Calculated properties

| Crystal | Symmetry | System | Functional | Remark | Result | lab value |
|---|---|---|---|---|---|---|
| Hf3CN2 | P-3m1 | - | PBE | - | density of states within about 0.2 eV of the Fermi level 0.268 states/eV per atom; shear modulus (Hill average) 177.4 GPa; Young's modulus (Hill average) 432.7 GPa; elastic constant C11 487.9 GPa; elastic constant C12 134.4 GPa; elastic constant C13 152.4 GPa | - |
| rhombohedral Mg2AsCl (11-20) | R3m, #160 | 10.9 Å film | HSE06 | - | theoretical band gap 1.45 eV | - |
| alpha-Ti | P63/mmc | (0001) surface, 11.5 Å film | PBEsol | - | work function 4.56 eV | work function 4.45 eV (hcp, (0001) face) |
| PbSnSe2 | P4/nmm | (100) surface, 8.7 Å film | PBEsol | - | theoretical band gap 0.79 eV | - |
| α-cristobalite silica (100) | - | 7.5 Å film | r2SCAN+rVV10 | - | theoretical smallest direct gap 6.337 eV | bulk SiO2 (P42/mnm): optical gap 8.75 eV (single crystal, 290 K, optical absorption threshold) |
| monoclinic NiRuSi4 (100) | C2/m, #12 | 18.8 Å film | PBE | - | work function 4.99 eV | - |
| orthorhombic Cu3Ni | Pmmm, #47 | - | r2SCAN | doubtful | density of states within about 0.2 eV of the Fermi level 0.497 states/eV per atom | - |
| S | Pm-3m | (001) surface, 20.3 Å film | PBEsol | doubtful: the cells may differ in a second way, such as a distortion that only some of them made, so their differences needn't come from the stated change | density of states within about 0.2 eV of the Fermi level 0.443 states/eV per atom | - |